First-principles data

Sc<sub>2</sub>ZrIn (P4/mmm, #123), -2% biaxial strain in the (001) plane | PBEsol | volume 22 Å^3/atom
Ti<sub>3</sub>SeS<sub>5</sub> (R3, #146) | rVV10 | volume 20 Å^3/atom
white tin (Sn) | SCAN | volume 27 Å^3/atom; vs experiment: volume 27.05 Å³/atom (diffraction)
BaSrGa<sub>2</sub>Si<sub>2</sub> (Pmm2, #25) | GAM | volume 26 Å^3/atom
Ba3V2O8 (R-3m), -0.5% biaxial strain in the (0001) plane | TM | volume 16 Å^3/atom; vs experiment: unstrained Ba3V2O8 (R-3m): volume 15.70 Å³/atom (diffraction)
Cs<sub>2</sub>PbClBr<sub>5</sub> (I4mm, #107) | PBEsol | volume 35 Å^3/atom
Heusler HfPd2Sn (Fm-3m) | BEEF-vdW | volume 18 Å^3/atom
PtCuAg2 (P4mm) | r2SCAN+SOC | volume 15 Å^3/atom
Zr2N2Te (P63/mmc), +2% biaxial strain in the (0001) plane | r2SCAN | volume 17 Å^3/atom
Nb<sub>5</sub>In (P4/mmm, #123), +2.4% biaxial strain in the (001) plane | r2SCAN+D3(BJ)-ATM | volume 19 Å^3/atom
YZrAs<sub>2</sub> (R-3m, #166) | optB88-vdW | volume 23 Å^3/atom
Ca<sub>4</sub>BiTe<sub>2</sub>Br (I4/mmm, #139) | HSE06 | volume 32 Å^3/atom